r2SCAN predicts that the iron copper antimonide FeCuSb (space group P4/nmm, no. 129) has a net spin moment of 0.87 μB/atom. As measured, it has a saturation moment per atom of 0.5667 μB (polycrystal, 2 K, SQUID magnetometry). HSE06+D3 predicts that β-HgCu2I4 (space group I-42m, no. 121) has a net spin moment of 0.00 μB/atom. r2SCAN gives MnNdSbO (space group P4/nmm, no. 129) (remark: 4f moments left out) a net spin moment of 0.00 μB/atom. r2SCAN gives the yttrium ruthenium germanide YRuGe (space group Pnma, no. 62) a net spin moment of 0.00 μB/atom. r²SCAN+rVV10 gives L21 AlCu2Sc a net spin moment of 0.00 μB/atom. r2SCAN gives the tantalum aluminum boride TaAlB4 (space group P6/mmm, no. 191) a net spin moment of 0.00 μB/atom. r2SCAN predicts that Y3Pd intermetallic (space group Pnma, no. 62) has a net spin moment of 0.18 μB/atom. PBEsol gives CaBe2Ge2-type Ir2YSi2 a net spin moment of 0.00 μB/atom.